1. MoO2 [C2/m]: r²SCAN volume 12 Å³/atom [observed: MoO2 (P21/c): volume 10.96 Å³/atom (diffraction)]
2. Ni10SnSiSe4 [Cmmm]: r2SCAN+rVV10 volume 15 Å³/atom
3. PtLi7 [Fm-3m], +1% biaxial strain in the (001) plane: r²SCAN volume 16 Å³/atom
4. TiMo2Si3C6 [P3m1]: PET-OMat-S (machine-learned potential) volume 12 Å³/atom
5. Y6ScInN8 [C2/m], +1% biaxial strain in the (001) plane: SevenNet-0 (machine-learned potential) volume 14 Å³/atom
6. BaPb3S4 [P4/mmm]: MS0 volume 28 Å³/atom
7. Fe5Pb [Cmmm]: GGA-PBEsol volume 13 Å³/atom
8. CoNi2Ga [P4/mmm]: r²SCAN volume 11 Å³/atom
9. Sc3IrZn2 [P4/mmm]: vdW-DF-cx volume 17 Å³/atom
10. MgZn5Se2Te4 [P3m1]: AM05 volume 27 Å³/atom
11. Zr6CN4O [C2], -3% biaxial strain in the (001) plane: r²SCAN volume 12 Å³/atom
12. Ti3Ru2Tl3 [P-62m]: optPBE-vdW volume 19 Å³/atom